{"compound": "VWGe4", "space_group": "P4/mmm", "system": "(101) surface, 9.1 Å film", "method": "r2SCAN meta-GGA", "N(E) within ~0.2 eV of EF [states/eV per atom]": 0.592}
{"compound": "monoclinic ClRhTe", "space_group": "C2/m", "observed": "band gap 0.7 eV (295 K, transmission EELS excitation onset)", "method": "PBEsol+DMFT", "theoretical band gap Eg [eV]": 0.9}
{"compound": "orthorhombic Al4AsNP2", "space_group": "Pmm2", "method": "r2SCAN meta-GGA", "lattice constant a [Å]": 3.725, "lattice constant b [Å]": 3.728, "cell parameter along the c axis [Å]": 10.29, "crystallographic density Dx [g cm⁻³]": 3.008, "average nearest-neighbor distance [Å]": 2.230, "average distance d_avg from As to the 4 nearest atoms [Å]": 2.391}
{"compound": "triclinic PoS (polonium sulfide)", "space_group": "P1", "system": "neutral O interstitial defect (O_i), 24-atom host supercell, S-rich regime", "method": "optPBE-vdW", "remark": "doubtful: it includes the strain energy of another functional's geometry", "E_form [eV]": -0.8}
{"compound": "monoclinic Hf6N8NbZr", "space_group": "Cm", "method": "HSE06 hybrid DFT", "N(E) within ~0.4 eV of EF [states/eV per atom]": 0.274}
{"compound": "monoclinic CLaO", "space_group": "C2/m", "system": "P incorporated on the C sublattice (P_C), 1-in-8 replacement", "method": "GGA-PBEsol", "energy of substitution [eV]": 1.0}
{"compound": "tetragonal Ta2TiW5", "space_group": "I4/mmm", "system": "neutral missing Ti atom (v_Ti), 32-atom supercell, referenced to the pure elements", "method": "SG4", "remark": "doubtful: it includes the strain energy of another functional's geometry", "E_form [eV]": 4.6}
{"compound": "Sr2ZnSi2O7", "space_group": "P-421m", "system": "Pb substituting for Si, 1 in 8", "method": "HSE06 hybrid DFT", "lattice constant a [Å]": 8.065, "cell parameter along the c axis [Å]": 5.268, "average bond length at the dopant site (4 nearest neighbors) [Å]": 2.031, "atomic volume change ΔΩ/Ω0 [%]": 2.872}
{"compound": "tetragonal Ga4Ir2Rh", "space_group": "I4/mmm", "system": "Ag incorporated on the Rh sublattice (Ag_Rh), 1-in-4 replacement", "method": "PET-OMat-S (machine-learned potential)", "energy of substitution [eV]": 1.8}
{"compound": "rhombohedral Co4CuPt2(11-20)", "space_group": "R-3m", "system": "5.2 Å thick film", "method": "PBEsol+DMFT", "maximum long-time d-shell magnetic moment in the paramagnetic phase [μB]": 1.566, "largest unscreened (instantaneous) d-shell local moment [μB]": 1.863, "m*/m_band": 3.621}
{"compound": "monoclinic SSe3Zn4(010)", "space_group": "Cm", "system": "3.9 Å thick film", "method": "r2SCAN meta-GGA", "ionization energy [eV]": 6.1}
{"compound": "orthorhombic GaRhY(010)", "space_group": "Pnma", "system": "6.4 Å thick film", "method": "r2SCAN+SOC", "electron work function [eV]": 3.5}
{"compound": "trigonal BaSiSnSrZn2(11-20)", "space_group": "P3m1", "system": "4.4 Å thick film", "method": "r2SCAN meta-GGA", "EA [eV]": 2.5}
{"compound": "In2GaP2Sb", "space_group": "Imm2", "method": "r2SCAN meta-GGA", "formation energy [eV/atom]": -0.3}
{"compound": "trigonal LiRhS2", "space_group": "P-3m1", "method": "HSE12s", "theoretical band gap Eg [eV]": 2.2}
{"compound": "rhombohedral O6TiV3", "space_group": "R3m", "system": "neutral Ti antisite on the vanadium site (Ti_V) (site 3 of 3), simulation box of 30 atoms", "method": "r2SCAN meta-GGA", "remark": "doubtful", "N(E) within ~0.4 eV of EF [states/eV per atom]": 0.304, "DOS spin polarization near EF [%]": 22.03, "M_tot per cell [μB]": 1.671, "largest on-site spin moment [μB]": 0.980}
{"compound": "rhombohedral ClF2Na(10-10)", "space_group": "R-3m", "system": "5.4 Å thick film", "method": "DFT-LDA", "theoretical lowest direct bandgap [eV]": 1.130}
{"compound": "SrRhAs", "space_group": "P63/mmc", "system": "(11-20) surface, 6.2 Å film", "method": "TM", "electron work function [eV]": 3.2}
{"compound": "monoclinic Ba3Bi4Sc2", "space_group": "C2/m", "method": "GGA-PBEsol", "theoretical band gap Eg [eV]": 0.2}
{"compound": "trigonal At3KRb2", "space_group": "P-3m1", "system": "neutral missing Rb atom (v_Rb), simulation box of 24 atoms", "method": "r2SCAN meta-GGA", "M_tot per cell [μB]": 0.976, "largest on-site spin moment [μB]": 0.127}
{"compound": "trigonal HfPd4Se5Te5", "space_group": "P3m1", "method": "r2SCAN+rVV10", "lattice constant a [Å]": 3.882, "cell parameter along the c axis [Å]": 26.98}
{"compound": "Ag3Sn", "space_group": "I4/mmm", "system": "Zn substituting for Ag (site 1 of 2), 1 in 24", "method": "HSE06 hybrid DFT", "N(E) within ~0.4 eV of EF [states/eV per atom]": 0.256}
{"compound": "Mg2CdZnSe4", "space_group": "Cm", "system": "neutral Cd interstitial, 32-atom cell", "method": "DFT-LDA", "theoretical largest energy gap near the Fermi level [eV]": 0.340, "theoretical HOMO-LUMO energy gap ΔEHL [eV]": 0.115}
{"compound": "cubic In2NTi6(111)", "space_group": "Fm-3m", "system": "19.1 Å thick film", "method": "r2SCAN+SOC", "electron work function [eV]": 4.5}
{"compound": "rhombohedral AsCdGaSe", "space_group": "R3m", "method": "r2SCAN meta-GGA", "volume [A^3/atom]": 26}
{"compound": "Zr5In", "space_group": "Cmmm", "system": "(100) surface, 8.8 Å film", "method": "HSE06 hybrid DFT", "N(E) within ~0.2 eV of EF [states/eV per atom]": 0.989}
{"compound": "ZnIn5As5Sb", "space_group": "Fmm2", "system": "far pair", "method": "HSE06 hybrid DFT", "remark": "doubtful: it includes the strain energy of another functional's geometry", "pair interaction energy (negative = attractive) [eV]": -0.006}
{"compound": "tetragonal As3CsMg4", "space_group": "P4/mmm", "method": "r2SCAN meta-GGA", "volume [A^3/atom]": 27}
{"compound": "monoclinic C6Ga5In3", "space_group": "Pm", "method": "OFR2", "remark": "doubtful: it includes the strain energy of another functional's geometry", "formation energy [eV/atom]": 0.6}
{"compound": "Ta2GaC MAX phase", "space_group": "P63/mmc", "system": "Ni substituting for Ga, 1 in 8", "method": "PET-OMat-S (machine-learned potential)", "energy of substitution [eV]": 0.8}
{"compound": "rhombohedral Ge2SiSr3Zn3", "space_group": "R32", "method": "HSE06 hybrid DFT", "N(E) within ~0.4 eV of EF [states/eV per atom]": 0.243, "GH [GPa]": 36.99, "E_VRH [GPa]": 88.73, "maximum zone-centre vibrational frequency of the computational cell [1/cm]": 299.0, "excess enthalpy over a mechanical mixture of P-6m2 SrZnSi and P-6m2 SrZnGe [meV/atom]": -0.095, "Voigt-Reuss-Hill Poisson ratio ν_VRH": 0.199}
{"compound": "monoclinic Al2In2PSb3(010)", "space_group": "Cm", "system": "10.9 Å thick film", "method": "HSEsol", "EA [eV]": 4.1}